Computed values

PBE+U run on Sr2MnFe2O6 (C2/m) finished: maximum spin magnetic moment on a single atom = 4.010 μ_B
PBEsol+U run on MgCo7O8 (P3m1), +0.75% uniaxial strain along [0001] (remark: not the ground state) finished: maximum spin magnetic moment on a single atom = 2.744 μ_B
PBEsol run on Fe3IrPtNi (P4mm) (remark: not the ground state) finished: maximum spin magnetic moment on a single atom = 2.951 μ_B
r2SCAN run on CuMnTi2F11 (C2/m) finished: maximum spin magnetic moment on a single atom = 4.600 μ_B
HSE06 run on PbRuO3 (Pm-3m) finished: maximum spin magnetic moment on a single atom = 1.113 μ_B
LDA run on PdCrO2 (C2/m), uniaxially strained by -3% along [010] finished: maximum spin magnetic moment on a single atom = 2.446 μ_B [observed: PdCrO2 (R-3m): ordered moment = 2.2 μB (for Cr, at 2 K, by neutron diffraction, on a single crystal)]
vdW-DF-cx run on NiPS3 (nickel thiophosphate) (C2/m), +2% biaxial strain parallel to (001) finished: maximum spin magnetic moment on a single atom = 1.028 μ_B [observed: unstrained NiPS3 (monoclinic layered honeycomb, C2/m): ordered moment = 1.05 μB (for Ni, quoted from earlier experiment)]
PBE+U run on CaCd2V2O7 (Cmc21) finished: maximum spin magnetic moment on a single atom = 1.010 μ_B
PBE+U run on MgV3Mn4O12 (R-3) finished: maximum spin magnetic moment on a single atom = 4.420 μ_B
PBE run on NaMnH3 (Pm-3m), +1.5% biaxial strain in (111), no Poisson relaxation (remark: not the ground state) finished: maximum spin magnetic moment on a single atom = 3.719 μ_B
PBE+U run on BaFe2Ta2O9 (I4/mmm) finished: maximum spin magnetic moment on a single atom = 4.220 μ_B
PBE run on KRuO4 (I41/a), +1.5% biaxial strain in the (110) plane finished: maximum spin magnetic moment on a single atom = 0.467 μ_B [observed: unstrained KRuO4 (I41/a): ordered moment = 0.57 μB (for Ru, 3.5 K, neutron powder diffraction)]
r2SCAN run on Ca2FeNi3O8 (Pc) finished: maximum spin magnetic moment on a single atom = 4.080 μ_B
r2SCAN run on NaMnHfF7 (Cmcm) finished: maximum spin magnetic moment on a single atom = 4.640 μ_B
PBEsol0 run on CrBr2 (C2/m), at 6 GPa (remark: not the ground state) finished: maximum spin magnetic moment on a single atom = 3.777 μ_B
PBE+U run on ScMnBO4 (Pmc21) finished: maximum spin magnetic moment on a single atom = 4.620 μ_B
r2SCAN run on layered Li2MnO3 (C2/m), at 12 GPa finished: maximum spin magnetic moment on a single atom = 2.690 μ_B [observed: Li2MnO3 (monoclinic layered honeycomb, C2/m) at ambient pressure: ordered moment = 2.29 μB (single crystal, for Mn, 10 K, single-crystal neutron diffraction)]
PBE+U run on Na2Cr2O3F2 (C2/m) finished: maximum spin magnetic moment on a single atom = 2.920 μ_B
PBE+U run on Ba3VRu2O9 (P63/mmc) finished: maximum spin magnetic moment on a single atom = 1.360 μ_B
PBE+U run on EuSrGd4O8 (Pmc21) finished: maximum spin magnetic moment on a single atom = 6.840 μ_B
r2SCAN run on MgMnZn8O10 (P3m1) finished: maximum spin magnetic moment on a single atom = 4.450 μ_B
PBE run on TiNiSi3 (Cmmm) finished: maximum spin magnetic moment on a single atom = 0.000 μ_B
HSE06 run on MoTiTe4 (P4/mmm), +1.5% biaxial strain parallel to (001) finished: maximum spin magnetic moment on a single atom = 1.908 μ_B
PBE run on LaVBi3 (Pbcm) finished: maximum spin magnetic moment on a single atom = 1.730 μ_B
PBE+U run on MgNi2B2O6 (Pnnm) finished: maximum spin magnetic moment on a single atom = 1.800 μ_B
LDA run on In2MnFeO6 (P-6m2) finished: maximum spin magnetic moment on a single atom = 4.072 μ_B
r2SCAN run on Sr3LaMn2O8 (Amm2) finished: maximum spin magnetic moment on a single atom = 3.370 μ_B
LDA run on hexagonal gadolinium(III) chloride, uniaxially strained by +1% along [0001] finished: maximum spin magnetic moment on a single atom = 6.934 μ_B
r2SCAN run on Cs4IrPtF12 (P-3m1) finished: maximum spin magnetic moment on a single atom = 0.534 μ_B
PBE run on Cs2Cu3ZrF12 (R-3m) finished: maximum spin magnetic moment on a single atom = 0.735 μ_B
MS2 run on RbFeTe2 (C2/c), lattice parameters set to KFeTe2 values finished: maximum spin magnetic moment on a single atom = 3.093 μ_B
B3LYP run on Co2SiWO7 (Cm) finished: maximum spin magnetic moment on a single atom = 2.689 μ_B